DFT results

Task: estimate the PBEsol result for SrCaRh2In8 in Pmm2.
Answer: formation energy per atom -0.4 eV atom⁻¹

Q: What does PBEsol give for ScBi3Ru2O9 in C2/m (at 20 GPa)?
A: The N(E) within ~0.4 eV of EF is 0.463 states/eV per atom and the largest single-site spin moment (m_max) is 0.000 μ_B.

Task: estimate the r2SCAN result for NaCrHfTe₄ in Cm (AFM, alternating (010) planes).
Answer: ρ 5.772 g cm⁻³ and average distance from each atom to its closest neighbor 2.856 Å

Task: estimate the HSE03 result for hexagonal Gd2O2S in P-3m1 (+2.25% biaxial strain in the (11-20) plane).
Answer: largest single-site spin moment (m_max) 6.849 μ_B
As measured, unstrained Gd2O2S (P-3m1) has an ordered moment of 6.78 μB (powder, for Gd, 1.8 K, magnetisation plateau above 12 T).

Q: What does r2SCAN give for Mg₃Pt₃Zn₂ in Immm (+1.5% biaxial (001) strain at constant perpendicular cell length)?
A: The N(E) within ~0.2 eV of EF is 0.246 states/eV per atom, the elastic strain energy is 5.704 meV per atom and the avg. in-plane stress (+ = tension) is 3.906 GPa.

Q: What does PBEsol give for HfTa₂CrC₃ in R3m?
A: The formation energy per atom is -0.6 eV atom⁻¹.

Task: estimate the r2SCAN result for InZrN₂ in P4/mmm.
Answer: bulk elastic modulus 199 GPa

Task: estimate the HISS result for Fe3As2O8 in P-1.
Answer: total magnetic moment per atom 0.9 Bohr magnetons per atom

Task: estimate the SevenNet-0+D3(BJ) (machine-learned potential) result for LaFI₂ in R3m.
Answer: second-order elastic constant C44 5.12 GPa and Poisson's ratio (Voigt–Reuss–Hill average) 0.302

Q: What does r2SCAN give for Hg₃SnSe₂Te₂ in P4/mmm?
A: The formation energy per atom is -0.1 eV atom⁻¹.

Q: What does HSE06 give for CoIn₂ in Fddd (pressure: 5 GPa)?
A: The calculated Eg is 0.0 eV.

Q: What does PBEsol give for NiGe in P213?
A: The bulk elastic modulus is 156 GPa.

Task: estimate the GFN1-xTB (tight binding) result for Pb₄CdSe₅ in I4/mmm.
Answer: average volume per atom 26 Å3/atom

Task: estimate the HSE06 result for MoP2 in Cmc21 (at 3 GPa).
Answer: average volume per atom 14 Å3/atom

Task: estimate the r2SCAN result for CaZnAsH in R-3m.
Answer: lattice constant a 4.121 Å, c-axis lattice parameter 29.12 Å, ρ 4.221 g cm⁻³ and average distance from each atom to its closest neighbor 2.160 Å

Task: estimate the GW (G0W0 from PBEsol) result for MgZnSe₂ in R3m ((101̄0)-plane biaxial strain: +0.8%).
Answer: calculated Eg 2.6 eV

Task: estimate the PET-OMat-S (machine-learned potential) result for Ir₄Rh₂NiAl₇ in C2/m (remark: without LO-TO splitting).
Answer: highest-frequency Γ mode without LO–TO splitting 366 cm⁻¹

Q: What does rVV10 give for C₅H₉NO₆S in P1̄ (uniaxially strained by -1.5% along [001])?
A: The elastic strain energy is 0.187 meV per atom and the uniaxial stress (tension positive) is -0.416 GPa.

Q: What does PBEsol give for Zn2SnSiO6 in R3?
A: The effective mass of electrons is 0.25 m_e.

Q: What does PBEsol give for OsNi₁₂Ga₃ in P4/mmm?
A: The N(E) within ~0.4 eV of EF is 1.069 states/eV per atom.

Task: estimate the TM result for Pt₃Cu₂ in R3̄m (remark: doubtful: the cell isn't fully relaxed).
Answer: average volume per atom 14 Å3/atom

Task: estimate the r²SCAN+rVV10 result for NbW₄Mo₅ in P4/mmm (remark: doubtful).
Answer: N(E) within ~0.2 eV of EF 0.577 states/eV per atom

Task: estimate the PET-OMat-S (machine-learned potential) result for MoRu₅CoAl₅ in I4̄m2.
Answer: second-order elastic constant C44 105.1 GPa, Poisson's ratio (Voigt–Reuss–Hill average) 0.283, longitudinal wave speed cL in a polycrystal 6.572 km/s, polycrystalline shear wave velocity 3.616 km/s and Debye temperature from elastic constants 503.9 K

Q: What does LDA give for Co₈Mn₃AlGa₄ in Pm3̄m (remark: doubtful: it includes the strain energy of another functional's geometry)?
A: The formation energy per atom is -0.3 eV atom⁻¹.

Q: What does PBEsol give for KH₂PO₃Se in Cm?
A: The formation energy per atom is -1.5 eV atom⁻¹.

Task: estimate the r²SCANh+SOC result for InAl4P2As3 in I-4m2.
Answer: calculated Eg (direct) 2.041 eV

Task: estimate the r²SCAN+D3(BJ) result for VSSe in Cm (fixed MoSSe cell).
Answer: total magnetic moment per atom 0.3 Bohr magnetons per atom

Task: estimate the LDA result for RuAu₃Al₄ in P4/mmm.
Answer: N(E) within ~0.2 eV of EF 0.396 states/eV per atom

Task: estimate the SevenNet-l3i5 (machine-learned potential) result for Co₇Ni₅ in Pmm2.
Answer: formation energy per atom 0.0 eV atom⁻¹

Q: What does SevenNet-l3i5 (machine-learned potential) give for Zr₄SnC₂Se in P6̄m2 (remark: without LO-TO splitting)?
A: The highest-frequency Γ mode without LO–TO splitting is 556 cm⁻¹.

Q: What does r2SCAN give for Mn₂Ta₂CSi₂ in I4/mmm?
A: The N(E) within ~0.2 eV of EF is 0.453 states/eV per atom, the DOS spin polarization near EF is -13.09 % and the largest single-site spin moment (m_max) is 1.313 μ_B.

Task: estimate the r²SCAN+D3(BJ) result for PoBiBr in P3m1.
Answer: lattice constant a 4.346 Å, c-axis lattice parameter 6.569 Å, ρ 7.694 g cm⁻³ and average distance from each atom to its closest neighbor 3.109 Å